{"formula": "BaSrAuAs", "sg": "F-43m", "case": "at the lattice parameters of BaSrAuSb", "xc": "DFT (r2SCAN)", "calculated smallest direct gap [eV]": 1.185}
{"formula": "L10 TaIr", "xc": "DFT-PBEsol", "density of states within about 0.2 eV of the Fermi level [states/eV per atom]": 0.722, "mean Fermi velocity [10⁵ m/s]": 6.473, "shear modulus (Hill average) [GPa]": 121.2, "Young's modulus (Hill average) [GPa]": 320.8, "elastic constant C11 [GPa]": 493.1, "elastic constant C12 [GPa]": 170.4}
{"formula": "Cd2Mg2STe3", "sg": "P3m1", "xc": "AM05", "volume [Å³/atom]": 31.3}
{"formula": "Al6AsN5", "sg": "P31m", "xc": "r²SCAN+rVV10", "volume [Å³/atom]": 11.9}
{"formula": "bismuthinite (Bi2S3)", "xc": "HSE06+D3(BJ)", "volume [Å³/atom]": 23.6, "expt.": "volume = 25.36 Å³/atom (diffraction)"}
{"formula": "PbLaO2F", "sg": "P21/m", "xc": "DFT (r2SCAN)", "static permittivity": 13.0}
{"formula": "alpha′-Ag3In", "xc": "SCAN", "density of states within about 0.2 eV of the Fermi level [states/eV per atom]": 0.291, "mean Fermi velocity [10⁵ m/s]": 12.65}
{"formula": "B2NP", "sg": "Pmn21", "xc": "EV93", "mean electron mass [m_e]": 0.64}
{"formula": "Mg2Sc6CO", "sg": "Fm-3m", "xc": "hybrid DFT (HSE06)", "energy of formation [eV/atom]": -0.88}
{"formula": "TaPtSi", "sg": "Pnma", "xc": "PET-OMAD-S (machine-learned potential)", "volume [Å³/atom]": 14.9}
{"formula": "epsilon-InSe", "sg": "P-6m2", "case": "uniaxial [11-20] strain of +1.5%", "xc": "HSE06+D3", "volume [Å³/atom]": 30.3}
{"formula": "Nb2Co", "sg": "I4/mcm", "case": "+3% biaxial strain in the (110) plane, other dimensions held", "xc": "hybrid DFT (HSE06)", "density of states within about 0.2 eV of the Fermi level [states/eV per atom]": 0.667, "energy relative to the unstrained cell [meV/atom]": 36.01, "mean in-plane stress, positive in tension [GPa]": 11.78}
{"formula": "RhP", "sg": "Pnma", "xc": "hybrid DFT (HSE06)", "calculated band gap [eV]": 0.00, "expt.": "RhP (phase not stated): band gap = 0 eV (a metal, no gap)"}
{"formula": "Rb2Au2HfS4", "sg": "C222", "xc": "DFT-PBEsol", "energy of formation [eV/atom]": -0.98}
{"formula": "Ba2TlSbO6", "sg": "I4/m", "case": "at 4 GPa", "xc": "DFT (r2SCAN)", "volume [Å³/atom]": 14.5}
{"formula": "Cd2AsI", "sg": "I-42d", "xc": "DFT-PBEsol", "shear modulus (Hill average) [GPa]": 10.31, "Young's modulus (Hill average) [GPa]": 28.04, "elastic constant C11 [GPa]": 39.76, "elastic constant C12 [GPa]": 29.21, "elastic constant C13 [GPa]": 29.33, "elastic constant C33 [GPa]": 47.34}
{"formula": "low cristobalite (SiO2)", "xc": "non-SCC DFTB (tight binding)", "volume [Å³/atom]": 13.5, "expt.": "volume = 14.27 Å³/atom (296 K, diffraction)"}
{"formula": "CdInGaSe2Te2", "sg": "C2", "case": "uniaxial [001] strain of +2.4%", "xc": "DFT (r2SCAN)", "remark": "without LO-TO splitting", "top optical phonon [cm-1]": 237}
{"formula": "NbPtNi4", "sg": "F-43m", "xc": "DFT (r2SCAN)", "remark": "without LO-TO splitting", "top optical phonon [cm-1]": 420}
{"formula": "K2TlInO4", "sg": "P2/m", "xc": "DFT-PBEsol", "lowest optical phonon at the zone centre (negative if imaginary) [cm⁻¹]": 93.05, "mean electronic relative permittivity": 4.481, "long-wavelength refractive index (mean over directions)": 2.117}
{"formula": "YHf2Rh3", "sg": "P4/mmm", "xc": "DFT-PBEsol", "energy of formation [eV/atom]": -0.84}
{"formula": "BeIn2SnAs2P2", "sg": "C2", "case": "at 1 GPa", "xc": "hybrid DFT (HSE06)", "remark": "without LO-TO splitting", "top optical phonon [cm-1]": 544}
{"formula": "LaTi2Zn", "sg": "P4/mmm", "xc": "AM05", "remark": "without LO-TO splitting", "top optical phonon [cm-1]": 223}
{"formula": "LiI", "sg": "P-3m1", "case": "uniaxial [1-100] strain of -1%", "xc": "HSE06+D3", "remark": "without LO-TO splitting", "top optical phonon [cm-1]": 293, "expt.": "LiI (Fm-3m): highest zone-centre phonon = 144 cm⁻¹ (film, far-infrared transmission)"}